{"compound": "CsBiIn2O6", "space_group": "P63/m", "method": "DFT-r2SCAN", "mean atomic volume [Å³ per atom]": 20.1}
{"compound": "Cr2FeSe4", "space_group": "C2/m", "method": "r2SCAN+rVV10", "mean atomic volume [Å³ per atom]": 19.1}
{"compound": "IrMnNi2O6", "space_group": "R3", "method": "DFT-r2SCAN", "mean atomic volume [Å³ per atom]": 9.8}
{"compound": "Mo2O11P2", "space_group": "C2/m", "observed": "Mo2O11P2 (Pnma): volume = 13.79 Å³/atom (diffraction)", "method": "r2SCAN+U", "mean atomic volume [Å³ per atom]": 13.1}
{"compound": "TiFeCsO4", "space_group": "Ima2", "method": "r2SCAN+U", "mean atomic volume [Å³ per atom]": 19.7}
{"compound": "Cu2ZnSiSe4 (copper zinc silicon selenide)", "space_group": "Pmn21", "method": "HSEsol", "mean atomic volume [Å³ per atom]": 20.8}
{"compound": "V2OBr2", "space_group": "I4/mmm", "method": "r2SCAN+U+rVV10", "mean atomic volume [Å³ per atom]": 20.0}
{"compound": "NiMgSi", "space_group": "Imma", "system": "spin-unpolarized", "method": "DFT-r2SCAN", "mean atomic volume [Å³ per atom]": 13.3}
{"compound": "Ca2PoBr2", "space_group": "R-3m", "method": "rev-vdW-DF2", "mean atomic volume [Å³ per atom]": 33.3}
{"compound": "ordered Fe2Ga0.75Al0.25", "space_group": "Immm", "method": "DFT-r2SCAN", "mean atomic volume [Å³ per atom]": 12.4}
{"compound": "BePdF6", "space_group": "P-1", "method": "r2SCAN+rVV10", "mean atomic volume [Å³ per atom]": 11.2}
{"compound": "Al5MoB3C", "space_group": "P3m1", "method": "DFT-r2SCAN", "mean atomic volume [Å³ per atom]": 12.8}
{"compound": "Gd4Mg3Au9", "space_group": "Pm-3m", "method": "DFT-PBE", "mean atomic volume [Å³ per atom]": 21.3}
{"compound": "RbSrTaO4", "space_group": "P4/nmm", "method": "DFT-r2SCAN", "mean atomic volume [Å³ per atom]": 15.5}
{"compound": "B3AsS6", "space_group": "R3", "method": "DFT-r2SCAN", "mean atomic volume [Å³ per atom]": 28.6}
{"compound": "PdBa2Si2O7", "space_group": "P-421m", "method": "DFT-r2SCAN", "mean atomic volume [Å³ per atom]": 15.8}
{"compound": "RhCeAs", "space_group": "Pnma", "observed": "volume = 19.92 Å³/atom (diffraction)", "method": "DFT-r2SCAN", "mean atomic volume [Å³ per atom]": 20.2}
{"compound": "UCeBa2O6", "space_group": "C2/m", "method": "r2SCAN+U", "mean atomic volume [Å³ per atom]": 17.4}
{"compound": "MgCuO2", "space_group": "Cmme", "method": "DFT-r2SCAN", "mean atomic volume [Å³ per atom]": 9.4}
{"compound": "AgKO", "space_group": "Cmme", "observed": "AgKO (I-4m2): volume = 22.34 Å³/atom (diffraction)", "method": "vdW-DF3-opt2", "mean atomic volume [Å³ per atom]": 19.9}
{"compound": "AuFeF5", "space_group": "P-1", "method": "r2SCAN+U", "mean atomic volume [Å³ per atom]": 14.2}
{"compound": "AuHoBa2O6", "space_group": "Fm-3m", "method": "DFT-PBE", "mean atomic volume [Å³ per atom]": 15.0}
{"compound": "Eu2Bi2Te2S3", "space_group": "P-3m1", "method": "r2SCAN+D3", "mean atomic volume [Å³ per atom]": 29.1}
{"compound": "Ni3K2F9", "space_group": "Cmmm", "method": "r2SCAN+U", "mean atomic volume [Å³ per atom]": 13.0}